RbBrF2 in P6_3/mmc, No. 194 by PBEsol => static εr 5
PtAuAgZn in P4mm, No. 99 by rSCAN => average DOS within approximately ±0.2 eV of the Fermi level 0.254 states/eV per atom, average vF 10.59 10⁵ m/s
AuCu6Zn in P4/mmm, No. 123 by r²SCAN => formation energy per atom 0.0 eV/atom
YGaO2Te in P4mm, No. 99 by SevenNet-0 (machine-learned potential) (remark: without LO-TO splitting) => maximum zone-center phonon frequency (no LO-TO splitting) 439 cm^-1
BiTaO4 in Cmc2_1, No. 36 by r²SCAN => formation energy per atom -2.4 eV/atom
Cu2In2Te3S in C2, No. 5 by LDA => formation energy per atom -0.3 eV/atom
Cr2CP2 in C2/m, No. 12, constrained to the V2CP2 lattice by LDA => average DOS within approximately ±0.2 eV of the Fermi level 0.899 states/eV per atom
In2SnPb in I-4m2, No. 119, +2% strain along the [010] axis, no transverse cell relaxation by r²SCAN => average DOS within approximately ±0.2 eV of the Fermi level 0.521 states/eV per atom, E_strained − E_unstrained 1.905 meV per atom, uniaxial tensile stress (negative in compression) 1.022 GPa
Ti3AuRh2 in P4/mmm, No. 123 by HSE06 (remark: doubtful) => formation energy per atom -0.8 eV/atom
LiYAl4 in P-3m1, No. 164 by PET-OMat-S (machine-learned potential) => compression modulus 64 GPa
CaAs2O6 in P-31m, No. 162 by MS2 => calculated lowest direct bandgap 4.533 eV
KRb3Sr4Bi4 in I4mm, +2.4% biaxial strain in the (001) plane by HSE06 => unit cell dimension a 8.299 angstrom, length of lattice vector c 17.07 angstrom, theoretical density 4.187 g cm⁻³, average nearest-neighbour interatomic distance 3.478 angstrom, shortest Sr–neighbor distance in the first coordination shell 3.384 angstrom, distance from Sr to its farthest first-shell neighbor 3.408 angstrom
CuNiSb in P4/nmm, No. 129 by HSE06 => volume per atom 15 Å^3/atom
PtAg3Zn4 in P4/mmm, No. 123 by PBEsol (remark: without LO-TO splitting) => maximum zone-center phonon frequency (no LO-TO splitting) 198 cm^-1
Be2Si2P3Sb in C2, No. 5 by PBEsol (remark: without LO-TO splitting) => maximum zone-center phonon frequency (no LO-TO splitting) 592 cm^-1
CaY3Pt4Cd2 in C2, No. 5 by PET-OMAD-S (machine-learned potential) => formation energy per atom -0.9 eV/atom
Lu2Pd2Si in Immm by HSE06 (remark: doubtful) => average DOS within approximately ±0.2 eV of the Fermi level 0.457 states/eV per atom
In4AlP4As in I-4m2, No. 119 by HSE06 => calculated lowest direct bandgap 1.490 eV, directionally averaged hole effective mass (harmonic mean) 0.207 m₀
Ca4As2BrI in R-3m, No. 166, shear strain of +3% between the [11-20] and [1-100] directions by r2SCAN0 => calculated bandgap energy 3.0 eV
Bi2Pd in I4/mmm by r²SCAN => volume per atom 25 Å^3/atom; vs measured: volume 24.46 Å³/atom (diffraction)
Ca2MgNP in P4/mmm, No. 123 by r²SCAN => lowest zone-center optical phonon frequency (negative if imaginary) -49.30 cm^-1
beta-Sn in I4_1/amd, No. 141, +1% [001] uniaxial strain by PBEsol => lowest zone-center optical phonon frequency (negative if imaginary) 44.15 cm^-1
Sn2SiGeSe6 in R3, No. 146 by AM05 => volume per atom 24 Å^3/atom
Ba5Sb2OTe in P4/mmm, No. 123 by HSE06 => calculated lowest direct bandgap 1.098 eV